{"formula": "triclinic Na4TeO5", "sg": "P-1", "case": "-1.2% biaxial strain parallel to (100)", "experiment": "unstrained Na4TeO5 (P-1): volume = 11.88 Å³/atom (diffraction)", "xc": "PBE", "mean atomic volume [A^3/atom]": 13}
{"formula": "cubic rubidium lead bromide", "sg": "Pm-3m", "case": "at p = 2 GPa", "xc": "PBE", "mean atomic volume [A^3/atom]": 40}
{"formula": "tetragonal TaNbSe5", "sg": "I4mm", "xc": "PBEsol", "mean atomic volume [A^3/atom]": 39}
{"formula": "orthorhombic MnCoPdNi", "sg": "Pmm2", "xc": "PBE", "mean atomic volume [A^3/atom]": 13}
{"formula": "tetragonal Ti2PdZn", "sg": "P4/mmm", "xc": "PBE", "mean atomic volume [A^3/atom]": 16}
{"formula": "rhombohedral GeSi3", "sg": "R3m", "case": "at p = 4 GPa", "xc": "LDA", "mean atomic volume [A^3/atom]": 19}
{"formula": "rhodium", "case": "at p = 15 GPa", "experiment": "Rh (Fm-3m) at ambient pressure: volume = 13.75 Å³/atom (diffraction)", "xc": "MS2", "mean atomic volume [A^3/atom]": 13}
{"formula": "trigonal InGa2P3", "sg": "P3m1", "xc": "PBEsol+D3(BJ)", "mean atomic volume [A^3/atom]": 22}
{"formula": "monoclinic TaPtSe4", "sg": "P2/m", "xc": "r²SCAN+D3(BJ)", "mean atomic volume [A^3/atom]": 23}
{"formula": "tetragonal YSc2AlN4", "sg": "I4/mmm", "xc": "PBEsol", "mean atomic volume [A^3/atom]": 11}
{"formula": "trigonal rubidium iron molybdate", "sg": "P-3m1", "xc": "PET-OMat-S (machine-learned potential)", "mean atomic volume [A^3/atom]": 18}
{"formula": "KNaH4N2", "sg": "Pm", "case": "at 4.5 GPa", "xc": "PBE", "mean atomic volume [A^3/atom]": 10}
{"formula": "rhombohedral MgFeO3", "sg": "R-3", "case": "+1% biaxial strain parallel to (0001)", "xc": "SevenNet-l3i5 (machine-learned potential)", "mean atomic volume [A^3/atom]": 11}
{"formula": "trigonal Cd4SSeTe2", "sg": "P3m1", "xc": "LDA", "mean atomic volume [A^3/atom]": 30}
{"formula": "CdI2-type tin diselenide", "case": "-1% biaxial strain parallel to (0001)", "experiment": "unstrained SnSe2 (P-3m1): volume = 25.74 Å³/atom (diffraction)", "xc": "r²SCAN+rVV10", "mean atomic volume [A^3/atom]": 26}
{"formula": "trigonal In3Al3AsSb5", "sg": "P3m1", "xc": "PET-MAD-S 1.6 (machine-learned potential)", "mean atomic volume [A^3/atom]": 31}
{"formula": "RuCoNiSi6", "sg": "I4mm", "xc": "PBEsol", "mean atomic volume [A^3/atom]": 13}
{"formula": "Sn2Si2CGe3", "sg": "Amm2", "xc": "LDA", "mean atomic volume [A^3/atom]": 20}
{"formula": "tetragonal Hf2Ti2VN5", "sg": "I4/mmm", "case": "at p = 8 GPa", "xc": "PBEsol", "mean atomic volume [A^3/atom]": 10}
{"formula": "trigonal Al4PAs2Sb", "sg": "P3m1", "xc": "PBEsol", "mean atomic volume [A^3/atom]": 24}
{"formula": "rhombohedral KPd2O3", "sg": "R-3m", "case": "-0.5% biaxial strain parallel to (0001)", "experiment": "unstrained KPd2O3 (R-3m): volume = 16.66 Å³/atom (293 K, diffraction)", "xc": "PBE", "mean atomic volume [A^3/atom]": 17}
{"formula": "Sn4P3", "sg": "R-3m", "case": "-0.75% uniaxial strain along [11-20]", "xc": "PBE", "mean atomic volume [A^3/atom]": 24}
{"formula": "monoclinic InAl5N6", "sg": "Cm", "case": "+1.2% biaxial strain parallel to (100)", "xc": "r²SCAN", "mean atomic volume [A^3/atom]": 11}
{"formula": "rhombohedral Ge2BiSbS5", "sg": "R3m", "case": "uniaxial strain ε = +3% along [1-100]", "xc": "rev-vdW-DF2", "mean atomic volume [A^3/atom]": 24}